Simulation summary

Within PET-MAD-S 1.6 (machine-learned potential), NbSF2 (P4/mmm) is found to have an energy of formation of -2.27 eV/atom.
wurtzite AlAs (P6_3mc) was studied in GFN1-xTB (tight binding), where its bulk modulus equals 67 GPa. As measured, AlAs (F-43m) has a bulk modulus of 75.3 GPa.
Within PET-OMat-S (machine-learned potential), ordered Hf0.25Ti0.25Zr0.5N (P2/m) ((2+2) SL) is found to have a shear modulus (Hill average) of 135.5 GPa, a Young's modulus (Hill average) of 342.5 GPa, a Poisson's ratio (Hill average) of 0.263, a longitudinal speed of sound in a polycrystal of 7.074 km/s, a transverse speed of sound in a polycrystal of 4.010 km/s and an elastic Debye temperature of 589.0 K.
A sheet of WS2 (two layers, turned 180°, S over a hollow) was studied in SCAN, where its calculated smallest direct gap equals 1.954 eV.
Mn1 S2 Zn1 (P3m1) was studied in DFT-HSE06, where its calculated band gap equals 2.22 eV.
Mo1 S1 Se1 (P6_3mc) was studied in RPBE, where its calculated band gap equals 0.71 eV. Experimentally, Mo1 S1 Se1 (P3m1) has an optical gap of 1.78 eV (film, 1 layer, 0 K, photoluminescence of the neutral exciton).
CuAu-ordered GaInP2 (P-4m2) was studied in DFT-PBE, where its mean electron mass equals 0.07 m_e. When GaInP2 (alloy, F-43m) is measured, the electron mass is 0.092 m_e (film, optically detected cyclotron resonance).
Within PET-OMAD-S (machine-learned potential), ordered Mg0.5Cd0.5Se0.5S0.5 (I2_12_12_1) ((1+1) SL) is found to have a shear modulus (Hill average) of 14.70 GPa, a Young's modulus (Hill average) of 40.36 GPa and a highest zone-centre vibration of the computed cell of 330.0 cm⁻¹.
Cd1 Se2 Sn1 (R-3m) was studied in DFT-PBEsol, where its density equals 6.620 g/cm³, its mean distance to the nearest neighbour equals 2.871 Å, its lattice constant a equals 4.126 Å, its lattice constant c equals 19.85 Å and its mean distance from Se to its 6 nearest neighbours equals 2.902 Å.
Fe1 Hg1 Sb2 (P-3m1) was studied in PET-OMat-S (machine-learned potential), where its elastic constant C44 equals 22.12 GPa, its highest zone-centre vibration of the computed cell equals 182.4 cm⁻¹, its Poisson's ratio (Hill average) equals 0.272, its longitudinal speed of sound in a polycrystal equals 2.861 km/s, its transverse speed of sound in a polycrystal equals 1.602 km/s and its elastic Debye temperature equals 188.7 K.
cubic BaPbO3 (Pm-3m) was studied in DFT-PBEsol (remark: doubtful), where its density of states within about 0.4 eV of the Fermi level equals 0.139 states/eV per atom.
Within DFT-PBEsol, ordered Sn0.5Ge0.25Si0.25O2 (I-4) is found to have a mean electron mass of 0.21 m_e.